Calculated properties

| Compound | Space group | Case | Theory | Remark | Result | experimental value |
|---|---|---|---|---|---|---|
| half-Heusler TiCoAs | F-43m | - | DFT (PBEsol) | - | lowest optical phonon frequency at Γ (imaginary shown as negative) 258.1 1/cm; mean clamped-ion dielectric constant 18.97 | - |
| lithium magnesium oxide Li6MgO4 | P6_3mc | - | hybrid DFT (HSE06) | - | calculated E_g^dir 5.918 eV | - |
| Pb2SSe | R3m | - | hybrid DFT (HSE06) | - | calculated band gap E_g 1.05 eV | PbS0.5Se0.5 (alloy, Fm-3m): band gap 0.33 eV (300 K) |
| yttrium scandium gallium nitride YSc4GaN6 | P4mm | on the lattice of YSc4InN6 | PBE0 | - | calculated band gap E_g 1.78 eV | - |
| TiBiFe2O6 | R3 | - | LAK | - | magnetization M 0.00 μB per atom | - |
| niobium vanadium copper phosphide NbV4Cu4P4 | I4/m | - | DFT (PBE) | - | magnetization M 0.00 μB per atom | - |
| GaAlPSb | Pmm2 | - | DFT (PBEsol) | - | formation enthalpy -0.23 eV/atom | - |
| CoPtIr2Si4 | Pm | - | PET-OMat-S (machine-learned potential) | - | lowest optical phonon frequency at Γ (imaginary shown as negative) 83.70 1/cm | - |
| cubic perovskite lead metastannate | - | - | PBE0@PBE | - | calculated band gap E_g 3.69 eV | PbSnO3 (Fd-3m): band gap 2.8 eV (powder, UV-vis diffuse reflectance) |
| NbCoAl | Amm2 | -1% uniaxial strain along [010] | DFT (PBEsol) | - | D(E) averaged from about 0.4 eV below to about 0.4 eV above E_F 0.947 states/eV per atom; total energy per atom referenced to zero strain 1.422 meV/atom; stress along the uniaxial loading direction (positive for tension) -3.155 GPa | - |
| lead iron nitride Pb2FeN2 | I4/mmm | - | DFT (PBEsol) | not the ground state | calculated band gap E_g 0.00 eV | - |
| Cr2Te3 (chromium(III) telluride) | R-3 | +1.2% uniaxial strain along [0001] | DFT-LDA | doubtful | D(E) averaged from about 0.2 eV below to about 0.2 eV above E_F 0.443 states/eV per atom; spin polarisation near the Fermi level 17.16 % | - |
| B1 neodymium monosulfide | - | +1% biaxial strain in the (001) plane | PET-OMat-S (machine-learned potential) | - | total energy per atom referenced to zero strain 3.179 meV/atom; mean in-plane normal stress in the tension-positive convention 2.075 GPa | - |
| Al12P6As3BiSb2 | P1 | - | DFT (PBEsol) | doubtful | electron effective mass 0.32 m0 | - |
| GaB3N2P2 | Amm2 | at 3 GPa | DFT-LDA | - | mean atomic volume 10.0 Å3/atom | - |
| ZnSiN2 (zinc silicon nitride) | R3m | -1.2% biaxial strain in the (0001) plane | DFT-LDA | - | lowest optical phonon frequency at Γ (imaginary shown as negative) 160.7 1/cm | - |
| MoSeTe | P-6m2 | - | PBE+D3(BJ) | without LO-TO splitting | top zone-centre optical mode 337 1/cm | - |
| cobalt titanium fluoride CoTiF6 | Fm-3m | -3% biaxial strain in the (001) plane | AM05 | not the ground state | D(E) averaged from about 0.2 eV below to about 0.2 eV above E_F 0.773 states/eV per atom; spin polarisation near the Fermi level -100 %; maximum spin magnetic moment on a single atom 2.704 μB | - |
| strontium magnesium platinum oxide Sr3MgPtO6 | R-3c | +1.6% uniaxial strain along [1-100] | DFT-LDA | - | total energy per atom referenced to zero strain 1.652 meV/atom; stress along the uniaxial loading direction (positive for tension) 2.747 GPa | - |
| β-TaNO | P2_1/c | - | DFT (PBE) | - | directional harmonic mean hole mass ⟨1/m_h*⟩⁻¹ 1.207 m0 | - |
| AlZrCN | P4/mmm | -1.5% biaxial strain in the (001) plane | PET-OMAD-S (machine-learned potential) | - | lowest optical phonon frequency at Γ (imaginary shown as negative) 44.77 1/cm | - |
| CoNiSi4 | R-3m | - | DFT (PBEsol) | - | formation enthalpy -0.56 eV/atom | - |
| Li-Pt-Ga compound Li2PtGa | F-43m | - | optB88-vdW | without LO-TO splitting | top zone-centre optical mode 448 1/cm | - |
| rhenium tin carbide Re3SnC | Pm-3m | - | DFT (PBEsol) | - | D(E) averaged from about 0.2 eV below to about 0.2 eV above E_F 1.015 states/eV per atom | - |
| ScAlIn2N4 | P2/m | +2% biaxial strain in the (001) plane, other dimensions held | DFT (PBE) | - | lowest optical phonon frequency at Γ (imaginary shown as negative) 66.53 1/cm | - |
| PbH2 | P41212 | - | LAK | - | mean atomic volume 18.8 Å3/atom | - |
| alpha-SnO | P4/nmm | - | PBE+D3(BJ) | - | mean atomic volume 17.5 Å3/atom | volume 18.13 Å³/atom (296 K, diffraction) |
| calcium silver arsenide CaAgAs | P6_3/mmc | - | DFT (r2SCAN) | - | mean atomic volume 22.3 Å3/atom | CaAgAs (P-62m): volume 21.32 Å³/atom (diffraction) |
| yttrium scandium indium nitride YScInN3 | C2/m | - | PET-MAD-S 1.6 (machine-learned potential) | - | lowest optical phonon frequency at Γ (imaginary shown as negative) 106.1 1/cm | - |
| wurtzite ZnS | P63mc | -0.5% biaxial strain in the (0001) plane | PBEsol+D3(BJ) | - | total energy per atom referenced to zero strain 0.646 meV/atom; mean in-plane normal stress in the tension-positive convention -0.830 GPa | - |
| PbSiGe2 | P3m1 | - | WC | - | D(E) averaged from about 0.4 eV below to about 0.4 eV above E_F 0.179 states/eV per atom | - |
| 2H-gallium arsenide | - | +3.6% uniaxial strain along [11-20] | DFT-LDA | - | mean atomic volume 22.9 Å3/atom | unstrained GaAs (F-43m): volume 22.59 Å³/atom (diffraction) |